Computed values

We ran BLYP on a substitutional As impurity at the N site (As_N) (next to 4 Hf and 2 Ti) in tetragonal HfTiN2 (space group P4/mmm) (25% As doping) and found that its density of states N(E) averaged over approximately EF ± 0.4 eV is 0.559 states/eV per atom.
We ran PBE on a substitutional Ga impurity at the Si site (Ga_Si) in a sheet of SiS2 (silicon(IV) sulfide) (1 of 8 replaced) and found that its calculated largest energy gap near the Fermi level is 3.308 eV and its calculated E_LUMO − E_HOMO is 0.000 eV.
We ran r2SCAN+rVV10+SOC on a neutral Si antisite on the Pt site (Si_Pt) (site 1 of 4) in monoclinic Zr3TiPt4Si4 (space group Pm) (24-atom host supercell) and found that its density of states N(E) averaged over approximately EF ± 0.4 eV is 0.406 states/eV per atom.
We ran PBEsol on the (010) surface of Cd3ZnSSe3 (space group Cm) (4.2 Å film) and found that its EA is 3.66 eV.
We ran PBEsol on hexagonal TiMoCo6 (space group P-6m2) and found that its density of states N(E) averaged over approximately EF ± 0.4 eV is 1.110 states/eV per atom.
When the (010) surface of Bi2Sb2Te5Se (space group Cm) (8.6 Å film) is calculated with PBE, the E_vac − E_VBM is 4.95 eV.
When a (010) slab of monoclinic In2AlPAs2 (space group Cm) (4.2 Å thick layer) is calculated with HSE06@PBE, the calculated Eg (direct) is 2.483 eV.
When a (100) slab of tetragonal Co2NiSi6 (space group I4/mmm) (7.5 Å thick layer) is calculated with PBEsol, the surface formation energy is 1.88 J/m².
When LiNbO3 (R3c) is measured, a = 5.148 Å (trigonal, single crystal). We ran r2SCAN on ferroelectric LiNbO3 (space group R3c) and found that its unit-cell parameter a is 5.131 Å and its lattice parameter c is 13.88 Å.
We ran PBEsol on a (10-10) slab of NiAs-type chromium monoantimonide (space group P63/mmc) (6.8 Å thick layer) and found that its workfunction is 4.84 eV.
As measured, bulk PbSe (rocksalt, Fm-3m) has a smallest direct gap of 0.29 eV (300 K). We ran PBE on the (110) surface of rock-salt PbSe (space group Fm-3m) (17.4 Å film) and found that its calculated Eg (direct) is 0.635 eV.
When an isolated sheet of trigonal MgBrI (space group P3m1) (1 layer thick) is calculated with LDA, the cleaving energy is 0.12 J/m².
We ran PBEsol on trigonal Sc2InAl3N6 (space group P31m) and found that its formation energy from the elements is -1.21 eV per atom.
When a (0001) slab of corundum-type diindium trioxide (9.8 Å thick layer) is calculated with PBE+D3 (remark: doubtful: it includes the strain energy of another functional's geometry), the surface formation energy is 1.24 J/m².
When the (100) surface of La4BiSb (space group I4mm) (4.7 Å film) is calculated with SevenNet-0 (machine-learned potential), the surface formation energy is 0.47 J/m².
Experiment gives undoped CuGaSSe (I-42d) a band gap of 2.08 eV (experimental value quoted from Samanta). When a substitutional I impurity at the S site (I_S) in monoclinic CuGaSSe (space group Cc) (doped at 1 in 8, biaxially strained by +0.75% in the (001) plane (tetragonal {001})) is calculated with PBE, the calculated largest energy gap near the Fermi level is 0.216 eV and the calculated E_LUMO − E_HOMO is 0.000 eV.
When Mo substituting for W (next to 3 S and 3 Se) in W2SSe3 (space group P3m1) (1 in 8) is calculated with r2SCAN+D3(BJ), the substitution energy is -0.33 eV.
When a (100) slab of orthorhombic Zn3SSe2 (space group Cmc21) (11.7 Å thick layer) is calculated with LDA, the EA is 4.10 eV.
When orthorhombic SrMgO2 (space group Pnma) is calculated with r2SCAN (remark: doubtful: it includes the strain energy of another functional's geometry), the formation energy from the elements is -2.87 eV per atom.
When the neutral P vacancy (V_P) in zinc-blende aluminum monophosphide (54-atom host supercell) is calculated with HSE06 (remark: doubtful), the net magnetic moment of the simulation cell (spin only) is 1 μB.
We ran PBEsol+D3(BJ) on neutral Ar in an interstitial position (Ar_i) in trigonal Cd3SSeTe (space group P3m1) (24-atom cell, chemical potentials of the pure elements) (remark: doubtful: it includes the strain energy of another functional's geometry) and found that its defect formation enthalpy ΔHf is 1.77 eV.
When ZrTiSi4 (space group Amm2) is calculated with revPBE, the density of states N(E) averaged over approximately EF ± 0.4 eV is 0.274 states/eV per atom.
When a substitutional Zr impurity at the Th site (Zr_Th) in cubic ThPdSn (space group F-43m) (1 of 8 replaced) is calculated with LDA (remark: doubtful: it includes the strain energy of another functional's geometry), the substitution energy is 0.45 eV.
When a neutral Ge vacancy in GeSiO4 (space group Pmn21) (48-atom cell) is calculated with PBEsol, the average outward movement of the atoms coordinating the defect site is 0.048 Å and the largest atomic shift in the host crystal is 0.125 Å.